First-principles data

When the cobalt tin iodide CoSn₂I₆ (space group C2/m, monoclinic) (on the lattice of CoPb2I6) is calculated with r2SCAN+rVV10, the maximum local spin moment is 2.542 μB.

We ran LDA+U on the barium copper nickel oxide Ba₂CuNiO₄ (space group C2/m, monoclinic) (-3% biaxial strain in the (001) plane, other dimensions held) and found that its maximum local spin moment is 0.573 μB.

We ran DFT-HSE06 on the francium manganese chloride Fr₂MnCl₆ (space group Fm3̄m, cubic) and found that its maximum local spin moment is 3.246 μB.

When the ruthenium gold fluoride RuAuF₆ (space group R3̄, rhombohedral) is calculated with SOGGA (remark: not the ground state), the maximum local spin moment is 1.849 μB.

When Fe₂BiSbO₈ (space group Immm, orthorhombic) (+0.8% uniaxial strain along [100]) is calculated with TASK, the maximum local spin moment is 4.262 μB.

We ran AM05 on Mg₂Mn₂SeTe₃ (space group P4̄m2, tetragonal) (on the lattice of Mg2Zn2SeTe3) and found that its maximum local spin moment is 4.232 μB.

We ran AM05+U+SOC on CaMnS₂O₈ (space group C2/m, monoclinic) and found that its maximum local spin moment is 4.669 μB and its maximum absolute site-resolved orbital moment m_orb is 0.000 μB.

When the lithium yttrium nickel silicide LiYNiSi (space group F4̄3m, cubic) (on the lattice of LiYPdSi) is calculated with DFT (LDA), the maximum local spin moment is 0.000 μB.

When ilmenite NiTiO3 (space group R-3) (+1.5% uniaxial strain along [1-100]) is calculated with r2SCAN0 (remark: not the ground state), the maximum local spin moment is 1.767 μB. As measured, unstrained NiTiO3 (trigonal, R-3) has an ordered moment of 2.2 μB (for Ni, 4.2 K).

When NdHI2 (space group P63/mmc) is calculated with r2SCAN+D3(BJ) (remark: doubtful: the cells may be in different spin or electronic states, so their differences needn't come from the stated change), the maximum local spin moment is 2.937 μB.

We ran DFT-r2SCAN on CeZrPd2Sb2 (space group C2/m) (+1.5% uniaxial strain along [11-20]) and found that its maximum local spin moment is 0.981 μB.

We ran DFT-HSE06 on cubic cesium sodium iron chloride (+2.25% shear strain between [001] and [110]) and found that its maximum local spin moment is 4.197 μB, its E_strained − E_unstrained is 0.532 meV/atom and its τ_shear is 0.266 GPa. When unstrained Cs2NaFeCl6 (Fm-3m) is measured, the ordered moment is 3.4 μB (for Fe, 1.5 K, neutron powder diffraction).